compound  space group  case  theory  computed minimum direct band gap [eV]  expt.
Na3H2At  I4/mmm  -1% biaxial strain in the (001) plane  HISS+SOC  4.416  -
monoclinic Cd₂Ge₂P₃Sb  C2, No. 5  -  HISS+SOC  1.431  -
BaS2  I4/mcm  +0.5% biaxial strain in the (001) plane  DFT-HSE06  2.661  -
monoclinic Pb₂Te₅  C2/m, No. 12  -  DFT-r2SCAN  0.935  -
Sc2AlGaN4  C2/m  -  DFT-r2SCAN  2.059  -
In4AlGaP2As4  Cm  +1.5% biaxial strain in the (001) plane  LMBJ  0.811  -
monoclinic BaScCuTe₃  P2₁/m, No. 11  -  DFT-HSE06  0.866  -
orthorhombic B₆N₅As  Pmm2, No. 25  -  GFN1-xTB (tight binding)  1.429  -
triclinic Zn₃V₂O₈  P1̄, No. 2  pressure: 10 GPa  Hartree-Fock  13.85  Zn3V2O8 (Cmce) at ambient pressure: band gap 2.96 eV (powder, UV-vis absorption edge with integrating sphere)
orthorhombic Mg₅S₃SeTe  Imm2, No. 44  shear strain of +4.5% between the [100] and [010] directions  MS0  2.733  -
Ga6PAs5  P3m1  -  HSE03  1.279  -
trigonal Be₃MgS₃Se  P3m1, No. 156  -  MGGAC  4.837  -